Calculated properties

Compound; Symmetry; Case; measured; Theory; Remark; Result
MgSnSb2; I-42d; -; -; r2SCAN meta-GGA; without LO-TO splitting; highest zone-center phonon 256 cm⁻¹
rhombohedral TiNiO3; R32; R32 atomic arrangement with 12% mixed pairs; TiNiO3 (R-3): volume 10.08 Å³/atom (diffraction); SevenNet-0 (machine-learned potential); -; volume 11 Å³ per atom